Ga6 In1 P7 [R3m, rhombohedral], +2% biaxial strain in the (0001) plane, other dimensions held by HSE06 => calculated smallest valence-to-conduction band gap at the same k-point 1.834 eV, E_strain 10.55 meV/atom, average of the two in-plane principal stresses (tension taken as positive) 3.824 GPa
Cs1 P1 S1 Se2 [Immm, orthorhombic], +1.6% uniaxial strain along [100], other dimensions held by PBEsol => calculated smallest valence-to-conduction band gap at the same k-point 1.220 eV
Cd4SnSe2Te3 [R3m], on the lattice of Pb4SnSe2Te3 by r2SCAN => calculated smallest valence-to-conduction band gap at the same k-point 0.401 eV
Hf3 S5 Se1 [R3, rhombohedral] by DSH+SOC => calculated smallest valence-to-conduction band gap at the same k-point 2.510 eV [measured: Hf3 S5 Se1 (alloy, P-3m1): band gap = 1.73 eV (300 K, optical absorption edge)]
stannite Cu₂CdGeTe₄, +0.8% uniaxial strain along [001] by HSE06 => calculated smallest valence-to-conduction band gap at the same k-point 0.733 eV, E_strain 0.220 meV/atom, σ_uniaxial (tensile > 0) 0.306 GPa
Ge3 O8 Ti1 [Pmmm, orthorhombic], on the lattice of Ge3SiO8 by HSE06 => calculated smallest valence-to-conduction band gap at the same k-point 3.332 eV
Sr2LaNbO6 [R-3] by HSE06 => calculated smallest valence-to-conduction band gap at the same k-point 5.047 eV
Ca2 Cu4 Se1 Te3 [Cm, monoclinic] by M11-L => calculated smallest valence-to-conduction band gap at the same k-point 1.685 eV
Pb5 S3 Se2 [R3̄m, rhombohedral], -1.5% uniaxial strain along [0001] by r2SCAN => calculated smallest valence-to-conduction band gap at the same k-point 0.623 eV
InGa4P3As2 [Imm2], on the lattice of InAl4P3As2 by HSE06 => calculated smallest valence-to-conduction band gap at the same k-point 1.730 eV
Ga1 In1 N4 Sc2 [C2/m, monoclinic] by HSE06 => calculated smallest valence-to-conduction band gap at the same k-point 3.018 eV
Ge4S2SeTe [C2/m] by HSE06 => calculated smallest valence-to-conduction band gap at the same k-point 0.406 eV
Ac1 K2 Sb1 Te4 [P2/m, monoclinic] by HSE06 => calculated smallest valence-to-conduction band gap at the same k-point 1.883 eV
CsNaPH [P3m1], at 2 GPa by LDA (VWN) => calculated smallest valence-to-conduction band gap at the same k-point 1.391 eV
In1 S1 [R3̄m, rhombohedral] by r2SCAN+rVV10 => calculated smallest valence-to-conduction band gap at the same k-point 1.175 eV [measured: In1 S1 (orthorhombic, Pnnm): smallest direct gap = 2.58 eV (single crystal, 10 K, optical absorption)]
S [C222₁, orthorhombic], +1.5% biaxial strain in the (001) plane by LDA => calculated smallest valence-to-conduction band gap at the same k-point 1.911 eV
KAsS2 [P-3m1] by WC => calculated smallest valence-to-conduction band gap at the same k-point 1.651 eV
HfZrO4 [Pc], +1% biaxial strain in the (001) plane by HSE06 => calculated smallest valence-to-conduction band gap at the same k-point 5.795 eV
Al1 Ga2 N4 Y1 [Pmm2, orthorhombic], on the lattice of ScGa2AlN4 by HSE06 => calculated smallest valence-to-conduction band gap at the same k-point 3.758 eV
Al1 Ga1 Se4 Sr1 [Ama2, orthorhombic], on the lattice of BaAlGaSe4 by MS2 => calculated smallest valence-to-conduction band gap at the same k-point 2.966 eV
S2 Te1 Zn3 [Imm2, orthorhombic] by HSE06 => calculated smallest valence-to-conduction band gap at the same k-point 2.205 eV
Sr2LaTaO6 [R-3] by PBEsol => calculated smallest valence-to-conduction band gap at the same k-point 3.934 eV
Al3 Ga4 P7 [R3m, rhombohedral] by HSE06 => calculated smallest valence-to-conduction band gap at the same k-point 2.698 eV
MgSiO3 [Ibam] by DD-r2SCANH => calculated smallest valence-to-conduction band gap at the same k-point 9.302 eV [measured: MgSiO3 (enstatite, Pbca): band gap = 8.8 eV (300 K, normal-incidence specular reflectance)]
O4 Te1 Zn1 [P2/c, monoclinic], on the lattice of ZnWO4 by HSE06 => calculated smallest valence-to-conduction band gap at the same k-point 3.129 eV
LiNbO3-type ZnTiO3 [R3c] by DD-r2SCANH => calculated smallest valence-to-conduction band gap at the same k-point 5.035 eV [measured: ZnTiO3 (R-3): band gap = 3.1 eV]
C4 S6 [P2₁/c, monoclinic] by evGW0@r2SCAN => calculated smallest valence-to-conduction band gap at the same k-point 3.110 eV
C5 N4 [R3c, rhombohedral], at 2 GPa by LC-ωPBE => calculated smallest valence-to-conduction band gap at the same k-point 13.21 eV
Ca1 F6 Rb2 Zn1 [Fm3̄m, cubic], on the lattice of Rb2CaCdF6 by PBEsol0 => calculated smallest valence-to-conduction band gap at the same k-point 8.451 eV
Au4 Br1 Cl1 Rb6 [I4/mmm, tetragonal] by PBEsol+D3(BJ) => calculated smallest valence-to-conduction band gap at the same k-point 1.006 eV
Al1 B3 Ga2 N2 P4 [Cm, monoclinic], +1.5% biaxial strain in the (001) plane, other dimensions held by r2SCANh => calculated smallest valence-to-conduction band gap at the same k-point 0.978 eV
O4 S1 Sr1 [I4₁/amd, tetragonal], on the lattice of CaSO4 by AM05 => calculated smallest valence-to-conduction band gap at the same k-point 6.606 eV